At the GFN1-xTB (tight binding) level, 2H-WSe2 [P63/mmc] (at 2 GPa) shows a volume of 18 Å3/atom. In experiments on WSe2 (P63/mmc) at ambient pressure, the volume is 20.26 Å³/atom (diffraction).

According to PBEsol, Sn₄Ge₃Si₅ [Cm] has a volume of 27 Å3/atom.